Computed values

| Compound | Symmetry | System | Theory | Remark | Result | experiment |
|---|---|---|---|---|---|---|
| mitrofanovite Pt3Te4 | R-3m | +1.6% biaxial strain in the (0001) plane, other dimensions held | DFT-LDA | - | D(E) averaged from about 0.2 eV below to about 0.2 eV above EF 0.343 states/eV per atom; E(ε) − E(0) 8.169 meV/atom; mean in-plane stress (negative in compression) 3.492 GPa | - |
| GeBiSbTe4 | C2/m | - | DFT (PBE) | doubtful: the average over energy may be far from the value at the Fermi level itself, and can even change the other way | D(E) averaged from about 0.4 eV below to about 0.4 eV above EF 0.434 states/eV per atom | - |
| Cr1 N2 Ti1 | P4/mmm | - | PET-OMat-S (machine-learned potential) | - | G_VRH 132.7 GPa; VRH-averaged elastic modulus E 329.8 GPa; single-crystal elastic constant C11 371.3 GPa; single-crystal elastic constant C12 169.0 GPa; single-crystal elastic constant C13 90.84 GPa; single-crystal elastic constant C33 480.1 GPa | - |
| W4GaS8 | F-43m | +1.5% biaxial strain in the (001) plane, other dimensions held | DFT (PBEsol) | doubtful: the average over energy may be far from the value at the Fermi level itself, and can even change the other way | D(E) averaged from about 0.4 eV below to about 0.4 eV above EF 0.378 states/eV per atom | - |
| w-boron nitride | P6_3mc | (0001) biaxial strain, ε = -1.5% | DFT (PBEsol) | - | lattice parameter a 2.504 Å; unit-cell parameter c 4.212 Å; crystal density 3.604 g/cc; nearest-neighbor distance averaged over all atoms 1.540 Å; minimum distance from N to its nearest neighbors 1.540 Å; distance from N to its farthest first-shell neighbor 1.574 Å | unstrained BN (wurtzite (B4), P63mc): a = 2.55, c = 4.215 Å (X-ray powder diffraction); unstrained BN (wurtzite, P63mc): density = 3.48 g/cm³ (300 K) |
| Ni2 Pt1 Si4 Ti1 | Pm | biaxially strained by +1.6% in the (001) plane, cell otherwise fixed | r2SCAN meta-GGA | - | theoretical VBM–CBM gap 0.00 eV | - |
| Ti2SiGeO8 | Imm2 | - | DFT (PBEsol) | - | theoretical VBM–CBM gap 1.44 eV | - |
| InOF (indium oxyfluoride) | Fddd | applied [100]–[010] shear of +6.75% | vdW-DF-C09 | without LO-TO splitting | ω_max(Γ) 624 cm⁻¹ | - |
| O6 Rb1 Sc1 Ta2 | I-42m | - | MACE-MPA-0 (machine-learned potential) | - | average volume per atom 12.6 Å^3/atom | - |
| hcp Pd | P63/mmc | - | PW91 | doubtful | mean Fermi speed 2.329 10⁵ m/s | - |
| In2 N5 Sc2 Y1 | I4mm | - | DFT (PBEsol) | - | lattice parameter a 3.277 Å; unit-cell parameter c 23.16 Å; crystal density 6.388 g/cc; nearest-neighbor distance averaged over all atoms 2.255 Å | - |
| Mo1 O6 Te1 | P2_1/m | - | rev-vdW-DF2 | - | mean Te-site bond distance (CN = 5) 1.952 Å | - |
| B1 Co3 Cr3 | Fd-3m | - | DFT (PBE) | - | lattice parameter a 10.56 Å | - |
| SnBr4 (tin tetrabromide) | P2_1/c | applied [010]–[001] shear of +1.5% | r²SCAN+D3(BJ) | doubtful | harmonic mean of the directional hole effective masses 1.439 mₑ | - |
| Sn3N4 (tin(IV) nitride) | P31c | - | MACE-MPA-0 (machine-learned potential) | - | lowest optical phonon frequency at Γ (imaginary shown as negative) 63.61 cm⁻¹ | - |
| Mo2 S7 Se1 W2 | Pm | biaxially strained by -1.5% in the (001) plane, cell otherwise fixed | MACE-MPA-0+D3(BJ) (machine-learned potential) | - | E(ε) − E(0) 8.937 meV/atom; mean in-plane stress (negative in compression) -5.528 GPa | - |
| WReSe3Te | P3m1 | - | r2SCAN meta-GGA | - | total magnetic moment per atom 0.15 Bohr magnetons per atom | - |
| Cd1 Pb1 Ti2 | I4/mmm | - | PET-OMAD-S (machine-learned potential) | - | G_VRH 38.62 GPa; VRH-averaged elastic modulus E 102.1 GPa; frequency of the highest optical mode at Γ in the computed cell 246.9 cm⁻¹; relative energy E_rel (reference: Pmmm ordering) -21.49 meV/atom | - |
| Al1 N3 Sc1 Y1 | P3m1 | biaxially strained by +1.5% in the (0001) plane, cell otherwise fixed | DFT (PBE) | - | E(ε) − E(0) 7.340 meV/atom; mean in-plane stress (negative in compression) 6.673 GPa | - |
| GaAlNSb | Pmm2 | - | SevenNet-0 (machine-learned potential) | doubtful: it relaxed to a cell whose proportions differ from the given one's by over 8%; without LO-TO splitting | ω_max(Γ) 622 cm⁻¹ | - |
| Ga1 In3 S1 Se3 | - | sheet, biaxial in-plane strain ε = +1.5% | MS2 | doubtful | harmonic mean of the directional hole effective masses 3.011 mₑ | - |
| Co1 Cu3 | Cmmm | (001) biaxial strain, ε = +1.5% | DFT (PBEsol) | - | total magnetic moment per atom 0.33 Bohr magnetons per atom | - |
| lacunar spinel Mo4GaSe8 | - | (111) biaxial strain, ε = -0.5% | DFT (PBEsol) | - | lattice parameter a 10.11 Å; crystal density 6.983 g/cc; nearest-neighbor distance averaged over all atoms 2.436 Å; minimum distance from Ga to its nearest neighbors 2.407 Å; distance from Ga to its farthest first-shell neighbor 2.410 Å; relative change in the (111) interplanar spacing 0.629 % | unstrained Mo4GaSe8 (F-43m): a = 10.165 Å (100 K, diffraction) |
| HfGeO4 (hafnium germanate) | I-4m2 | - | r2SCAN meta-GGA | - | average volume per atom 12.2 Å^3/atom | HfGeO4 (I41/a): volume = 10.34 Å³/atom (diffraction) |